First-principles data

Formula; Symmetry; Case; measured; Method; Computed energy gap [eV]
AgCu2Ru3; P3m1; -; -; WC; 0.00
S2SeSr3; P-3m1; using the Ba3S2Se cell parameters; -; GLLB-SC; 5.06
ordered Sr2SnTe0.5Se2.5; C2/m; using the Ca4Sn2TeSe5 cell parameters; -; PBEsol; 1.05
Cu3InO6Y2; C2/m; P = 12 GPa; -; DD-RSH-CAM+SOC; 4.35
CCsFO3Sr; P-6m2; +1.5% equibiaxial strain in (11-20); -; HSE06; 5.98
CuSbSn2; R3m; using the AuSn2Sb cell parameters; -; HSE06; 0.00
silica; Cc; -; SiO2 (amorphous): band gap = 8.8 eV (photoconductivity threshold taken as the gap); HSE06; 7.52
ordered Ge0.25Si0.75; P3m1; -; -; HISS+SOC; 1.04
AgGa2Hf3; P4/mmm; -; -; r2SCAN+D3(BJ); 0.00
ordered Al0.75Ga0.25P0.75As0.25; Pmm2; -; -; PBEsol; 1.25
delta′-niobium nitride; -; -; NbN (phase not stated): band gap = 0 eV (a metal, no gap); TPSS; 0.00
As2Ba2Sr; P-3m1; -; -; DD-RSH-CAM; 1.11
GaInO7Zn4; P63/mmc; biaxially strained by -3.6% in the (11-20) plane, cell otherwise fixed; GaInO7Zn4 (amorphous): optical gap = 2.85 eV (298 K, nominal target composition, film Zn content differs, Tauc plot); HLE16; 3.23
ordered Ga0.5Al0.5Se0.5S0.5; P3m1; -1% equibiaxial strain in (0001); -; DD-r2SCANH; 2.47
AgMnO2; P2/c; on the lattice of NaMnO2; unstrained AgMnO2 (C2/m): band gap = 1.43 eV (powder, indirect optical transition); HSE06; 2.49
Zr2Se; P63/mmc; -; -; HISS; 0.00